PET-OMat-S (machine-learned potential) predicts that wurtzite SiGe (P63mc) (+3% biaxial strain in the (0001) plane) has a lowest zone-centre optic mode frequency (negative when imaginary) of 74.22 cm-1.
Experimentally, unstrained B2BaO6Zr (R3c) has a volume of 13.07 Å³/atom (diffraction). DFT (PBEsol) predicts that B2BaO6Zr (R-3) (biaxial ε∥ = -3%, (0001) plane) has an atomic volume of 12.9 Å3/atom.
DFT (PBEsol) gives a 2D slab of ordered GeS0.5Se0.5 (isotropic in-plane strain of +0.5%) a strain energy per atom of 0.216 meV per atom and an average in-plane stress σ2D (+ tensile, − compressive) of 0.343 N/m.
Experiment gives unstrained SiC (cubic, F-43m) a smallest direct gap of 6.0 eV (300 K). hybrid DFT (HSE06) gives zinc-blende silicon carbide (+0.75% uniaxial strain parallel to [110]) a computed minimum direct band gap of 5.688 eV.
DFT (PBEsol) predicts that AuGaTe2 (P-3m1) has an atomic volume of 24.1 Å3/atom.
DFT (PBEsol) predicts that ordered In0.5GaAl0.5O3 (R3) (-3% uniaxial strain parallel to [0001]) has a strain energy per atom of 7.841 meV per atom and an axial stress under uniaxial loading (tensile positive) of -7.953 GPa.
DFT (PBEsol) gives MoSn2 (P6222) (biaxial ε∥ = +0.8%, (0001) plane) (remark: without LO-TO splitting) a maximum zone-center phonon frequency (no LO-TO splitting) of 211 cm-1.
PET-OMat-S+D3(BJ) (machine-learned potential) predicts that Al2LaLuO6 (P-3m1) (under 9 GPa) has an atomic volume of 11.7 Å3/atom.
GFN1-xTB (tight binding) gives In6NP5 (C222) a lowest zone-centre optic mode frequency (negative when imaginary) of 52.33 cm-1.
PET-OMat-S (machine-learned potential) gives CuPt-ordered InSb0.5As0.5 (biaxial ε∥ = -2.4%, (0001) plane) a strain energy per atom of 10.45 meV per atom and a mean biaxial stress (tension positive) of -2.162 GPa.
rev-vdW-DF2 predicts that Co3CrSe4Tl2 (P-4m2) (shear strain of +2.4% between the [110] and [001] directions) (remark: doubtful) has a mean nearest-neighbor separation of 2.539 angstrom, a smallest first-neighbour distance of selenium of 2.338 angstrom and a longest Se–X distance (X = first-shell neighbor) of 2.393 angstrom.
PBE+D3(BJ) gives antifluorite rubidium selenide ((110) biaxial strain, ε∥ = +2.4%, ε⊥ = 0) a computed minimum direct band gap of 2.128 eV.
DFT (PBE) gives Cr2LaO6Y (R3) (+1% uniaxial strain parallel to [0001]) a largest local spin magnetic moment μ_spin of 2.627 μB, a strain energy per atom of 0.046 meV per atom and an axial stress under uniaxial loading (tensile positive) of -0.312 GPa.
DFT (PBEsol) gives a 2D slab of ordered PbS0.5Se0.5 (isotropic in-plane strain of +1%) an electron affinity (EA) of 3.08 eV.
DFT (PBE) predicts that O5TiW (Amm2) (biaxial ε∥ = -1.2%, (001) plane) (remark: doubtful) has an average DOS within approximately ±0.2 eV of the Fermi level of 0.083 states/eV per atom.
revTPSS predicts that AlAs5In4PSb (Cm) has an atomic volume of 27.7 Å3/atom.